Simulation summary

* CoO2Pt [R-3m], Ag(Pt), 14.3% Ag: r2SCAN lattice constant a 2.826 Å, lattice constant c 17.91 Å, mean distance from the doped site to its 2 nearest neighbours 2.100 Å, change in volume per atom 0.968 %
* FeIrLaSi2(100) slab [I-4m2], 8.1 Å film: HSE06 density of states within about 0.2 eV of the Fermi level 0.238 states/eV per atom, spin polarisation near the Fermi level 20.16 %, largest spin moment on one atom 2.859 μB
* AuCu9Pt2 [P4/mmm]: vdW-DF-C09 density of states within about 0.4 eV of the Fermi level 0.324 states/eV per atom
* GeSi3Sn2 [P3m1], Al(Si) (site 5 of 6), 1 in 18: PBEsol density of states within about 0.4 eV of the Fermi level 0.175 states/eV per atom
* Cr5InV6 [Immm]: r2SCAN lattice constant a 4.191 Å, lattice constant b 5.962 Å, lattice constant c 12.45 Å, density 7.266 g/cm³, mean distance to the nearest neighbour 2.484 Å, mean distance from Cr to its 8 nearest neighbours 2.544 Å
* IrSiY2(010) slab [Amm2], 10.3 Å film: HSE12 (remark: doubtful: it includes the strain energy of another functional's geometry) surface energy 1.43 J/m²
* Cd2HgS2Te(010) slab [Imm2], 12.9 Å film: HSE06 surface energy 0.38 J/m²
* BaInSnZn2(100) slab [P4/nmm], 4.6 Å film: r2SCAN mean distance to the nearest neighbour 2.865 Å, distance between the film's outermost nuclei 2.540 Å, shortest distance between two atoms 2.703 Å
* Pt5SbSn [P4/mmm], In(Sb), 1 in 4: PET-OMat-S (machine-learned potential) substitution energy 0.12 eV
* AuV5 [Cmmm], Ag(Au), 1 in 4: HSE06 substitution energy 1.25 eV
* MoSe4Ta [Pmma], freestanding sheet, 2 layers: rVV10 cleavage energy 0.49 J/m²
* NbRh3 [Pm-3m], Pd substituting for Rh, 4.17% Pd: revTPSS density of states within about 0.4 eV of the Fermi level 0.642 states/eV per atom
* AlMnRh2 [Fm-3m]: r²SCAN+SOC density of states within about 0.2 eV of the Fermi level 0.573 states/eV per atom, largest spin moment on one atom 3.799 μB, largest orbital moment on one atom, in size 0.015 μB
* Co4NiPd [Amm2]: PBEsol density of states within about 0.2 eV of the Fermi level 0.889 states/eV per atom, spin polarisation near the Fermi level -66.58 %, shear modulus (Hill average) 100.1 GPa, Young's modulus (Hill average) 262.1 GPa, largest spin moment on one atom 1.762 μB, Poisson's ratio (Hill average) 0.310
* Ag4CaSb [F-43m]: HSE06 computed band gap 0.00 eV
* Co3Ru(11-20) slab [P-6m2], 3.8 Å film: PBEsol+SOC work function 4.49 eV
* Sc2VC2 [C2/c]: HSE06 computed band gap 0.00 eV
* MgZn2O3 [P-3m1], (11-20) surface, 9.0 Å film: r²SCAN+D3(BJ) computed smallest direct gap 1.250 eV; vs measured: MgZn2O3 (alloy, P63mc): band gap = 3.99 eV (film, optical transmission)
* AgAu3Pd20 [I4/mmm]: r2SCAN formation energy -0.03 eV per atom
* HfSn4Ti6(10-11) slab [R-3m], 9.5 Å film: r2SCAN density of states within about 0.2 eV of the Fermi level 0.984 states/eV per atom
* RhRuTe4 [P21/c]: MACE-MPA-0 (machine-learned potential) volume 22.7 Å³ per atom
* LaPSY(11-20) slab [R3m], 10.1 Å film: PBEsol density of states within about 0.2 eV of the Fermi level 0.369 states/eV per atom
* Ta15W [Pm-3m], V substituting for Ta (site 1 of 4), 1 in 30: rev-vdW-DF2 density of states within about 0.4 eV of the Fermi level 1.273 states/eV per atom
* V3Te [Pm-3n], I substituting for Te, 1 in 8: r²SCAN+SOC density of states within about 0.4 eV of the Fermi level 0.631 states/eV per atom